{"compound": "(11-20) MgCdSTe surface", "space_group": "R3m", "system": "6.5 Å film", "method": "r²SCAN", "remark": "doubtful: it includes the strain energy of another functional's geometry", "surface energy per unit area [J m⁻²]": 0.4}
{"compound": "Ti-Au compound TiAu2", "space_group": "I4/mmm", "method": "MACE-MPA-0 (machine-learned potential)", "cell volume per atom [A^3/atom]": 17, "measured": "volume 16.74 Å³/atom (diffraction)"}
{"compound": "aluminum zirconium carbide Al4Zr2C5", "space_group": "R-3m", "system": "neutral Zr vacancy defect (VZr), 33-atom cell", "method": "GGA-PBEsol", "average outward displacement of the defect's nearest neighbors [Å]": 0.116, "maximum change in position of a host atom [Å]": 0.138}
{"compound": "barium tin oxide Ba2SnO4", "system": "slab model of the (001) surface, about 13 Å thick, with Sr for the outermost Ba", "method": "HSE", "CBM depth below vacuum [eV]": 1.4}
{"compound": "Hf3Zr2S9Se", "space_group": "Cm", "system": "As-for-S substitution (AsS) (site 4 of 9), 1 in 18", "method": "optB88-vdW", "remark": "doubtful: it includes the strain energy of another functional's geometry", "energy of substitution [eV]": 2.8}
{"compound": "Li-Hf-Rh-In compound LiHf2Rh4In", "space_group": "R-3m", "system": "neutral Hf on the Li site (HfLi), 32-atom cell", "method": "GGA-PBE", "remark": "doubtful", "density of states within about 0.4 eV of the Fermi energy [states/eV per atom]": 0.430}
{"compound": "Ta2Nb4AsP5", "space_group": "Cm", "system": "neutral native As interstitial (As_i), 36-atom cell, from the pure elements", "method": "optB88-vdW", "remark": "doubtful: it includes the strain energy of another functional's geometry", "ΔEf [eV]": 5.3}
{"compound": "PtNiGeSi", "space_group": "P21/m", "system": "(010) surface, 7.1 Å film", "method": "GGA-PBE", "calculated band gap [eV]": 0.0}
{"compound": "TaNbRu2", "space_group": "P4/mmm", "method": "r2SCAN+rVV10", "remark": "doubtful: it includes the strain energy of another functional's geometry", "enthalpy of formation [eV atom⁻¹]": -0.3}
{"compound": "PbMnI4", "space_group": "R-3m", "system": "Br substituting for I (next to 3 Mn), 1 in 16", "method": "HSEsol", "calculated largest energy gap near the Fermi level [eV]": 2.845, "calculated energy gap between occupied and unoccupied states [eV]": 2.845, "net spin magnetic moment per cell [μ_B]": 20, "highest spin magnetic moment among all atomic sites [μ_B]": 4.631}
{"compound": "strontium copper oxide SrCu2O3", "space_group": "Pmmn", "system": "(100) slab, 8.0 Å film", "method": "GGA-PBE", "surface energy per unit area [J m⁻²]": 0.7}
{"compound": "Cd4SSeTe2", "space_group": "R3m", "system": "neutral S on the Se site (SSe), 32-atom cell", "method": "GGA-PBE", "calculated energy gap between occupied and unoccupied states [eV]": 0.067}
{"compound": "cubic perovskite CsCdF3", "space_group": "Pm-3m", "system": "neutral Cd vacancy defect (VCd), 40-atom cell", "method": "GGA-PBE", "remark": "doubtful: the moment doesn't fit the electron count, so bands are partly filled on this k-mesh", "net spin magnetic moment per cell [μ_B]": 0.750, "highest spin magnetic moment among all atomic sites [μ_B]": 0.036}
{"compound": "Mg2AsCl", "space_group": "R3m", "system": "(11-20) surface, 6.5 Å film", "method": "RPBE", "CBM depth below vacuum [eV]": 3.8}
{"compound": "Fe-Co compound Fe3Co2", "space_group": "Fmmm", "method": "EAM (force field)", "bulk modulus B [GPa]": 184}
{"compound": "ZnGaPS", "space_group": "R3m", "system": "neutral Ga vacancy defect (VGa), 28-atom cell", "method": "rSCAN", "net spin magnetic moment per cell [μ_B]": 3, "highest spin magnetic moment among all atomic sites [μ_B]": 0.301}
{"compound": "molybdenum rhenium sulfide MoReS4", "space_group": "C2/m", "system": "isolated sheet, 1 layer", "method": "DFT-LDA", "workfunction [eV]": 4.7}
{"compound": "(001) pyrite-type PdF2 surface", "system": "5.3 Å film", "method": "GGA-PBEsol", "remark": "doubtful: the cells may differ in a second way, such as a distortion that only some of them made, so their differences needn't come from the stated change", "surface energy per unit area [J m⁻²]": -0.1}
{"compound": "Al2Cu", "space_group": "P-3m1", "system": "(10-10) surface, 9.8 Å film", "method": "GGA-PBEsol", "average distance from each atom to its closest neighbor [Å]": 2.471, "film thickness (nucleus to nucleus) [Å]": 8.424, "smallest interatomic separation [Å]": 2.441}
{"compound": "ZnSiO3", "space_group": "R32", "system": "Al-for-Si substitution (AlSi), 1 in 8", "method": "DFT-LDA", "remark": "doubtful", "net spin magnetic moment per cell [μ_B]": 0.002, "highest spin magnetic moment among all atomic sites [μ_B]": 0.000}
{"compound": "TiNbMo2", "space_group": "C2/m", "system": "neutral C interstitial, 32-atom cell, from the pure elements", "method": "GGA-PBE", "ΔEf [eV]": -0.3}
{"compound": "Ta3Nb3P2N4", "space_group": "P1", "method": "LAK", "remark": "doubtful: it includes the strain energy of another functional's geometry", "enthalpy of formation [eV atom⁻¹]": -0.9}
{"compound": "AuSb2", "space_group": "Pa-3", "method": "GGA-PBEsol", "cell volume per atom [A^3/atom]": 25, "measured": "volume 24.60 Å³/atom (diffraction)"}
{"compound": "tantalum vanadium carbide TaVC2", "space_group": "R-3m", "system": "W-for-Ta substitution (W_Ta), 1 in 7", "method": "GGA-PBEsol", "density of states within about 0.4 eV of the Fermi energy [states/eV per atom]": 0.431}